First-principles data

| Crystal | Space group | Case | Method | Remark | Result | experimental value |
|---|---|---|---|---|---|---|
| B2 NiAl | Pm-3m, #221 | (110) face, 12.1 Å thick layer | DFT-LDA | - | surface energy 2.05 J/m² | - |
| LaAuSn | P6_3mc, #186 | Li-for-Au substitution (LiAu), +1.2% equibiaxial strain parallel to (0001), Li doping level 25% | PBE+SOC | - | density of states within about 0.4 eV of the Fermi level 0.235 states/eV per atom | - |
| GeSiO4 | P21212 | (010) surface, 4.7 Å film | HSE06 hybrid DFT | - | calculated smallest direct gap 5.487 eV | - |
| NbVO5 | Cm, #8 | (010) face, 5.6 Å thick layer | HSE06 hybrid DFT | - | ionization energy 7.58 eV | - |
| MgHfTa2O8 | P2, #3 | neutral Li interstitial (Li_i), periodic cell with 24 atoms | DFT (PBEsol) | doubtful: the moment doesn't fit the electron count, so bands are partly filled on this k-mesh | net spin moment of the cell 0.748 μB; largest spin moment on one atom 0.155 μB | - |
| Zr6CN5 | P-3m1, #164 | neutral missing Zr atom (VZr) (site 2 of 3), 36-atom cell, μ_i = μ_i(pure element) | r2SCAN meta-GGA | - | formation energy 3.23 eV | - |
| ordered CeAlGe0.5Si0.5 | Imm2, #44 | - | PET-OMat-S (machine-learned potential) | - | shear modulus (Hill average) 51.87 GPa; Young's modulus (Hill average) 126.5 GPa | - |
| K2RhF6 | - | (10-10) film, about 10 Å thick, with Na for the outermost K | DFT (PBEsol) | - | work function 6.19 eV | - |
| ordered Zr0.5Ti0.5N | P-6m2, #187 | Hf-for-Ti substitution (HfTi), x_Hf = 25% | DFT (PBEsol) | - | density of states within about 0.4 eV of the Fermi level 0.296 states/eV per atom | - |
| ordered Sb2S1.5Te1.5 | - | Bi-for-Te substitution (BiTe) (site 1 of 3) in a sheet, sublattice concentration 1/6 | DFT (PBEsol) | - | lattice constant a 3.952 Å; lattice constant b 6.845 Å; height between the outermost atoms 7.914 Å; mean distance from the doped site to its 6 nearest neighbours 3.195 Å; change in area per atom -4.044 % | - |
| WGeSi | I4mm, #107 | (100) face, 6.6 Å thick layer | DFT (PBE) | - | work function 4.82 eV | - |
| Al3B2P5 | Imm2 | (100) surface, 7.2 Å film | HSE06@PBE | - | electron affinity 4.29 eV | - |
| BiSi2NbO8 | I-4m2 | (100) surface, 6.9 Å film | DFT (PBE) | - | ionization energy 6.62 eV | - |
| ordered Hf0.5Zr0.25Ti1.25N | Amm2, #38 | - | DFT (PBEsol) | - | formation energy -1.43 eV per atom | - |
| GeSi2N4 | Cc, #9 | neutral Ge-on-Si antisite (GeSi) (site 2 of 2), 28-atom cell, μ_i = μ_i(pure element) | SevenNet-0 (machine-learned potential) | - | formation energy 2.21 eV | - |
| BaSi2 | P6/mmm, #191 | (11-20) face, 16.4 Å thick layer | r2SCAN+SOC | doubtful: it includes the strain energy of another functional's geometry | surface energy 0.31 J/m² | - |
| NaBi | - | thin film exposing the (110) face, around 14 Å thick, {100} surface in the parent cubic setting | DFT-LDA | - | density of states within about 0.2 eV of the Fermi level 0.453 states/eV per atom | - |
| ordered In0.5Ga0.5Sb0.875As0.125 | Pm, #6 | - | DFT (PBE) | - | volume 32.5 Å³ per atom | - |
| YScSi2O7 | C2, #5 | Sb-for-Si substitution (SbSi), sublattice concentration 1/6 | r2SCAN meta-GGA | - | substitution energy 6.81 eV | - |
| CaCdF4 | C2/m | - | DFT (PBEsol) | - | volume 13.2 Å³ per atom | - |
| ZrTa2C3 | Immm, #71 | (001) face, 19.3 Å thick layer | DFT (PBE) | - | density of states within about 0.2 eV of the Fermi level 0.308 states/eV per atom | - |
| C14 Laves phase ZrRu2 | - | (10-10) face, 13.3 Å thick layer | DFT (PBE) | - | work function 3.34 eV | - |
| ordered Bi2S1.5Se1.5 | C2/m, #12 | - | r2SCAN+D3(BJ) | - | calculated smallest direct gap 0.546 eV | - |
| ScAlO3 | R3c, #161 | Sn-for-Al substitution (SnAl), sublattice concentration 1/8 | DFT (PBEsol) | - | substitution energy 6.40 eV | - |
| TiNb2Mo4 | Cm, #8 | - | DFT (PBEsol) | - | density of states within about 0.4 eV of the Fermi level 0.837 states/eV per atom | - |
| CuSnF6 | P-1 | Pb substituting for Sn, 1 in 4 | HSE06 hybrid DFT | - | calculated gap between filled and empty levels 3.023 eV; net spin moment of the cell 4 μB; largest spin moment on one atom 0.860 μB | - |
| Zn4SSe2Te | P3m1 | (11-20) surface, 6.1 Å film | DFT (PBE) | - | mean distance to the nearest neighbour 2.407 Å; distance between the film's outermost nuclei 4.798 Å; shortest distance between two atoms 2.270 Å | - |
| Be2Cu | Fd-3m, #227 | Pd-for-Cu substitution (PdCu), x_Pd = 25% | DFT (PBE) | - | density of states within about 0.4 eV of the Fermi level 0.184 states/eV per atom | - |
| Sn2SiGeO8 | Immm | - | r2SCAN meta-GGA | - | hole mass (harmonic mean over directions) 1.375 m_e; shear modulus (Hill average) 126.7 GPa; Young's modulus (Hill average) 323.9 GPa; highest zone-centre vibration of the computed cell 834.7 cm⁻¹; energy of mixing from SnSiO4 and SnGeO4 in the Cmmm structure 3.121 meV/atom | - |
| ordered ScNbAl0.5Ga1.5Sb2 | Cm, #8 | - | DFT (PBEsol) | - | density 7.141 g/cm³; mean distance to the nearest neighbour 2.805 Å; lattice constant a 7.876 Å; lattice constant b 7.912 Å; lattice constant c 7.711 Å; β of the conventional cell 104.8 ° | - |
| rock salt AlAs | Fm-3m, #225 | - | DFT (PBEsol) | - | volume 18.1 Å³ per atom | AlAs (F-43m): volume = 22.67 Å³/atom (diffraction) |
| InGa2N3 | P3m1 | Pb substituting for In (site 2 of 2), 1 in 6 | MACE-MPA-0 (machine-learned potential) | - | substitution energy 1.95 eV | - |